With GGA-PBEsol, we obtain for fluorite CdF2 (Fm-3m) (on the lattice of CaF2) a compression modulus of 97 GPa. In the lab, unstrained CdF2 (fluorite, Fm-3m) shows a bulk modulus of 100.56 GPa (295 K, isothermal, ultrasonic pulse).
With PBE+D3(BJ), we obtain for HfS2 (P63mc) a compression modulus of 40 GPa. As measured, HfS2 (P-3m1) has a bulk modulus of 31.9 GPa.
Calculations on MgZnO2 (P3m1) (at 10 GPa) with HSE06@PBE yield a calculated energy band gap of 3.4 eV. When Mg0.5Zn0.5O (alloy) is measured, the band gap is 4.5 eV (film).
Calculations on monoclinic NiI2 (nickel(II) iodide) (C2/m) (under uniaxial strain of -2.4% in the [100] direction) with rVV10 yield a maximum first-shell I–neighbour separation r_max of 2.774 Å and an average transverse strain of 0.704 %.
Calculations on orthorhombic ordered Cd0.5Zn0.5Sn2O5 (Amm2) (cell parameters taken from MgZnSn4O10) with PBEsol+U (remark: doubtful) yield a hole conductivity effective mass (directional harmonic mean) of 1.178 m_e.
Calculations on cubic SnTiCa2O6 (Fm-3m) (cell parameters taken from Sr2TiSnO6) with r²SCAN yield a calculated lowest direct bandgap of 3.596 eV.
Calculations on orthorhombic InSc5N6 (Cmmm) (+1% (100) biaxial strain) with r²SCAN yield a maximum first-shell In–neighbour separation r_max of 2.366 Å and an out-of-plane strain normal to (100) of -0.609 %.
With GGA-PBEsol, we obtain for tetragonal Zr4CAs4 (I4/mmm) (external pressure of 1.5 GPa) a calculated energy band gap of 0.0 eV.
Calculations on orthorhombic CuPt2Fe (Pmmm) with GGA-PBEsol yield a total magnetic moment per atom of 0.0 μ_B/atom.
With r²SCAN, we obtain for LaGa2N3 (P-3m1) an elastic stiffness coefficient c11 of 233.4 GPa, an elastic stiffness coefficient c12 of 139.8 GPa, an elastic stiffness coefficient c13 of 99.51 GPa, an elastic stiffness coefficient c33 of 370.5 GPa and an elastic stiffness coefficient c44 of 57.36 GPa.
With DFT-LDA, we obtain for beta-gallium nitride (under uniaxial strain of +1.6% in the [001] direction) a cell volume per atom of 11 Å³ per atom. As measured, unstrained GaN (P63mc) has a volume of 11.52 Å³/atom (diffraction).
With GGA-PBEsol, we obtain for tetragonal NbTiSr2O6 (P4/mmm) a near-Fermi-level density of states (DOS, window half-width ≈ 0.2 eV) of 0.199 states/eV per atom.
With GFN1-xTB (tight binding), we obtain for monoclinic Ni3CoGeSi3 (Pm) (+2% (001) biaxial strain) (remark: doubtful: it relaxed to a cell whose proportions differ from the given one's by over 8%) a total energy per atom referenced to zero strain of 4.851 meV atom⁻¹ and a mean in-plane normal stress in the tension-positive convention of 2.981 GPa.
Calculations on cubic TlAgLu2 (Fm-3m) (external pressure of 3 GPa) with r²SCAN yield a cell volume per atom of 23 Å³ per atom.
Calculations on orthorhombic ZrS2 (zirconium disulfide) (Pca2_1) with GGA-PBEsol yield a formation energy per atom of -1.5 eV atom⁻¹. Experiment gives ZrS2 (P-3m1) a formation enthalpy of -135.3 kcal/mol, or -1.956 eV/atom (298 K).
With PET-MAD-S 1.6 (machine-learned potential), we obtain for orthorhombic ordered Sn0.5Ge0.25Si0.25 (Pmm2) a formation energy per atom of 0.1 eV atom⁻¹.